[r²SCAN] La3Fe5O12 (Ia-3d), Ba_La, site fraction 1/12: calculated widest band gap in the vicinity of the Fermi level = 0.836 eV, calculated energy separation between the highest filled and lowest empty states = 0.000 eV
[EAM (force field)] TaNi3 (R-3m), (0001) slab, d_slab = 19.2 Å: surface energy σ = 2.07 J/m²
[PBEsol] SnO2 (C2/m): G_VRH = 51.17 GPa, VRH Young's modulus = 135.9 GPa, isotropic Poisson ratio (VRH) = 0.328, longitudinal wave speed cL in a polycrystal = 5.555 km s⁻¹, isotropic aggregate VS = 2.811 km s⁻¹, elastic Debye temperature θD = 400.2 K [experimental value: SnO2 (P42/mnm): Young's modulus = 263 GPa (298 K), Poisson's ratio = 0.29 (298 K), transverse speed of sound = 3.809 km/s (single crystal, Voigt-Reuss-Hill average of ultrasonic elastic constants); SnO2 (rutile, P42/mnm): shear modulus = 101.67 GPa (298 K, Hill average from single-crystal constants, ultrasonic pulse), longitudinal speed of sound = 7.02 km/s, Debye temperature = 563 K]
[PBEsol] Ti5Ge (Cmmm), (100) slab, d_slab = 5.8 Å: E_vac − EF = 3.97 eV
[PBEsol] AlAsSiS, In_Al in a sheet, site fraction 1/12 (remark: doubtful): valence band maximum below the vacuum level = 5.65 eV
[HSE06] Y3LuSc4In2N10 (C2): calculated bandgap energy = 1.88 eV
[HSE06] CaAuSb, (10-10) film, about 8 Å thick, with Ag for the outermost Au: calculated bandgap energy = 0.51 eV
[MGGAC] CsB3H3 (Fm-3m), neutral V_Cs, 28-atom host supercell: cell spin magnetic moment = 1 Bohr magnetons, highest spin magnetic moment among all atomic sites = 0.087 Bohr magnetons
[r²SCAN] SrTi2Nb2O6 (P4/mmm), neutral O vacancy (4-fold site), 33-atom cell: mean radial shift ⟨Δr⟩ of the defect's first neighbours (negative if inward) = -0.063 Å, maximum change in position of a host atom = 0.067 Å
[optB88-vdW] A15 Ta3Au (Pm-3n), Hf_Ta, site fraction 1/24 (remark: doubtful: the average over energy may be far from the value at the Fermi level itself, and can even change the other way): DOS within ~0.4 eV of EF = 1.094 states/eV per atom
[PBEsol] CsAuF4 (C2/m), Pt_Au (site 2 of 2), site fraction 1/4 (remark: doubtful: it relaxed to a cell whose proportions differ from the given one's by over 8%): cell spin magnetic moment = 1 Bohr magnetons, highest spin magnetic moment among all atomic sites = 0.531 Bohr magnetons
[PBEsol] Cr2GaN (R3m), (11-20) slab, d_slab = 5.7 Å (remark: doubtful: differences from other cells or methods may come from unequal k-meshes, smearings or other settings): highest spin magnetic moment among all atomic sites = 1.968 Bohr magnetons
[r²SCAN] monoclinic NiCo2Se4 (C2/m), (001) surface, 5.3 Å film: DOS within ~0.2 eV of EF = 0.842 states/eV per atom
[HSE06] Ag3TaSSe3 (R3m): calculated widest band gap in the vicinity of the Fermi level = 2.469 eV, calculated energy separation between the highest filled and lowest empty states = 2.469 eV
[r²SCAN+D3(BJ)] Os3O6BrCl5 (Fmm2): crystallographic density Dx = 5.304 g/cm^3, average distance from each atom to its closest neighbor = 2.053 Å, unit-cell edge length a = 5.240 Å, cell parameter along the b axis = 15.72 Å, c-axis lattice parameter = 14.04 Å, average distance between each Cl atom and its closest neighbour = 2.329 Å
[r²SCAN] Ba2Lu2O5 (Ima2), Se_O (site 1 of 3), site fraction 1/20: calculated widest band gap in the vicinity of the Fermi level = 2.571 eV, calculated energy separation between the highest filled and lowest empty states = 2.571 eV
[r²SCAN] HfNiGe2 (P4/nmm): K0 = 136 GPa
[PET-OMAD-S (machine-learned potential)] Cu10Al3ZnGa2 (Amm2) (remark: doubtful: it relaxed to a cell whose proportions differ from the given one's by over 8%): frequency of the highest optical mode at Γ in the computed cell = 363.6 cm-1
[HSE06] Hf2TaSe6, neutral Ta_Hf in a sheet, 36-atom cell, μi = μi(pure element) (remark: doubtful: it includes the strain energy of another functional's geometry): formation enthalpy = 1.71 eV
[r²SCAN] anti-CdCl2-type Y2C, (11-20) slab, d_slab = 5.3 Å: DOS within ~0.2 eV of EF = 0.924 states/eV per atom
[v2-sregTM] Sn2S2SeTe (Pm), sheet, 2 layers: DOS within ~0.2 eV of EF = 0.096 states/eV per atom
[r²SCAN] GeSi6C (R3m), P_Ge, site fraction 1/4: DOS within ~0.4 eV of EF = 0.114 states/eV per atom
[PET-OMat-S (machine-learned potential)] TaCo2 (Fd-3m): volume = 12.6 Å³ per atom [experimental value: volume = 12.59 Å³/atom (diffraction)]
[HSE06] hcp Co, (0001) slab, d_slab = 13.9 Å (remark: doubtful: the cells may be in different spin or electronic states, so their differences needn't come from the stated change): net spin moment = 1.85 μB per atom